Computed values

* moganite (SiO₂) (space group C2/c), +3% strain along the [100] axis, no transverse cell relaxation: DFT-HSE06 computed smallest direct gap 7.853 eV [measured: unstrained SiO2 (P42/mnm): optical gap 8.75 eV (single crystal, 290 K, optical absorption threshold)]
* triclinic C₆H₅NO₂ (space group P1̄): M06-SX computed smallest direct gap 4.934 eV
* triclinic Sr₂CaGa₂P₄ (space group P1): r²SCAN0 computed smallest direct gap 2.673 eV
* CCl3F3Si (space group C2/m), +0.8% uniaxial strain along [100]: r²SCAN+D3(BJ)-ATM computed smallest direct gap 6.860 eV
* trigonal Zr₂TiS₂Se₄ (space group P3m1): r²SCAN+D3(BJ)-ATM computed smallest direct gap 0.375 eV
* tetragonal AuBGeS₄ (space group I4̄): vdW-DF-cx computed smallest direct gap 1.578 eV
* Cd2Zn2STe3 (space group R3m), on the lattice of Mg2Zn2STe3: r²SCAN+D4 computed smallest direct gap 0.520 eV
* tetragonal XeF₄ (space group I4/m): DD-r²SCANH computed smallest direct gap 8.017 eV
* monoclinic C₆H₈N₈O₈ (space group C2/m), at a pressure of 4.5 GPa: DD-PBE0 computed smallest direct gap 2.542 eV
* changchengite (IrBiS), uniaxial strain ∥ [001]: -3.6%: DD-r²SCANH computed smallest direct gap 1.514 eV
* tetragonal SrCu₂SiS₄ (space group P4̄2c), at a pressure of 4.5 GPa: DFT-HSE06 computed smallest direct gap 2.105 eV [measured: SrCu2SiS4 (P31) at ambient pressure: smallest direct gap 3.4 eV (powder, diffuse reflectance)]
* monoclinic CaV₂O₂F₈ (space group C2/m), at a pressure of 1 GPa: rev-vdW-DF2 computed smallest direct gap 3.067 eV
* orthorhombic Zn₃STe₂ (space group C222): DFT-PBEsol computed smallest direct gap 0.399 eV
* rhombohedral Cd₂Zn₅S₄Se₃ (space group R3m): DFT-HSE06 computed smallest direct gap 1.842 eV
* SnH3Cl (space group Cmc21), at 1 GPa: r²SCAN+D3(BJ) computed smallest direct gap 4.931 eV
* tetragonal Mg₂CdZn₂Se₅ (space group I4̄m2): DFT-HSE06 computed smallest direct gap 2.640 eV
* trigonal InGa₇Te₃Se₅ (space group P3m1), (0001) plane strained biaxially by +3%: HSE06+D3 computed smallest direct gap 0.640 eV, energy relative to the unstrained cell 13.93 meV/atom, mean in-plane stress, positive in tension 2.649 GPa
* tetragonal Pb₂GeSiP₄ (space group I4̄): DFT-HSE06 computed smallest direct gap 0.752 eV
* PbSnS2 (space group Amm2): DFT-HSE06 computed smallest direct gap 1.313 eV
* LaAuO2 (space group Pnnm): DD-RSH-CAM computed smallest direct gap 4.023 eV
* triclinic C₄H₈N₁₀O₈ (space group P1̄), (001) plane strained biaxially by +1.5%: DD-r²SCANH computed smallest direct gap 5.472 eV
* orthorhombic Pb₂Cd₂SeTe₃ (space group Pmm2): DFT-HSE06 computed smallest direct gap 1.188 eV
* rhombohedral Na₃LuCl₆ (space group R3̄): DD-RSH-CAM computed smallest direct gap 8.881 eV
* rhombohedral CdZnSSe (space group R3m), constrained to the MgZnSSe lattice: HSE06@PBE computed smallest direct gap 2.306 eV [measured: Cd0.5Zn0.5S0.5Se0.5 (wurtzite, P63mc): band gap 2.45 eV (film, 300 K, optical transmission)]
* monoclinic SiBr₄ (space group C2/c): r²SCAN+rVV10 computed smallest direct gap 4.786 eV
* LN-type ZnTiO₃, +2.25% shear deformation between [0001] and [11̄00]: DFT-HSE06 computed smallest direct gap 4.604 eV, energy relative to the unstrained cell 1.179 meV/atom, shear stress 1.538 GPa [measured: unstrained ZnTiO3 (R-3): band gap 3.1 eV]
* hexagonal KSnAs (space group P6₃mc), (101̄0) plane strained biaxially by +1%: DFT (LDA) computed smallest direct gap 0.467 eV
* NaZnAsO4 (space group I-4): DFT-HSE06 computed smallest direct gap 5.155 eV
* trigonal NaBaLaBr₆ (space group P3), (0001) plane strained biaxially by +0.5%: r²SCAN+D4 computed smallest direct gap 3.627 eV
* K2NiF4-type Sr₂TiO₄, (001) plane strained biaxially by +1%: r²SCANh computed smallest direct gap 3.360 eV
* monoclinic ScIn₂AlGaN₅ (space group Cm): BLYP computed smallest direct gap 1.489 eV
* trigonal GaAl₃P₃As (space group P3m1): r²SCAN+D3(BJ) computed smallest direct gap 2.033 eV